Simulation summary

compound; space group; case; functional; remark; result; measured
Bi3 Nb12 O36 W1; P1; -; DFT-r2SCAN; -; formation energy -2.58 eV per atom; -
B1 scandium monosulphide; -; compare: structure; DFT (LDA); -; "LDA equilibrium volume 16.56 Å^3/atom; LDA-calculated formation enthalpy ΔHf at 0 K -2.104 eV per atom"; volume = 17.23 Å³/atom (diffraction), formation enthalpy = -413 kJ/mol, or -2.14 eV/atom (NaCl type, 298 K)
Al1 Co8 Zr3; R3m; (02-21) face; DFT-r2SCAN; -; E_surf 2.38 J/m2; -
Ca1 O8 V3; P2_1/m; -; r2SCAN+U; the magnetic order is undecided; magnetic moment per atom 0.08 Bohr magnetons per atom; -
Ca2AuSi2; C2/m; -; DFT-r2SCAN; -; formation energy -0.69 eV per atom; -
Nd3Ir; Pnma; (010) surface; DFT-r2SCAN; -; "meta-GGA (r2SCAN) adsorption energy for *H -1.02 eV; ΔE_CO* (r2SCAN) -2.365 eV; E_ads(H) − E_ads(CO) (r²SCAN) 1.34 eV"; -
Ca2 Rh1 Si2; C2/m; -; DFT-r2SCAN; -; energy cost of the most favourable interchange of two atoms of different species 1.83 eV; -
Co6 Ga1 Mn5; Immm; -; DFT-r2SCAN; -; "calculated density 8.45 g/cm3; decomposition energy (negative if stable) 51 meV per atom; cohesive energy 4.09 eV per atom; density of states at the Fermi energy 0.56 per eV per atom"; -
Al2 C3 N6; R-3c; -; DFT-HSE06; -; calculated lowest direct bandgap 4.20 eV; -
Ag2 Hg1 I2 S1; Cmc2_1; -; r2SCAN+rVV10; -; "shear modulus 6 GPa; modulus of elasticity in tension 16 GPa"; -
Nb1 O4 Si1; I4_1/amd; -; harmonic phonons (r2SCAN, with PBEsol+U's Born charges); -; "softest optical mode frequency at the Γ point (r2SCAN, negative for an unstable mode) 134 cm⁻¹; highest zone-centre mode frequency from r²SCAN, neglecting LO–TO splitting 1064 cm⁻¹; lowest cell-doubling phonon frequency (r2SCAN, negative if imaginary) 120 cm⁻¹; wavenumber of the largest imaginary mode at the r²SCAN level (written as negative, 0 if absent) 0 cm⁻¹; r²SCAN maximum phonon frequency ω_max 1131 cm⁻¹; average phonon frequency (r2SCAN) 483 cm⁻¹"; -
tantalum dioxide bromide; Cmcm; -; DFT-HSE06; -; "calculated lowest direct bandgap 2.95 eV; calculated band gap in the presence of spin-orbit coupling 2.81 eV; calculated density 6.43 g/cm3; decomposition energy (negative if stable) -11 meV per atom"; -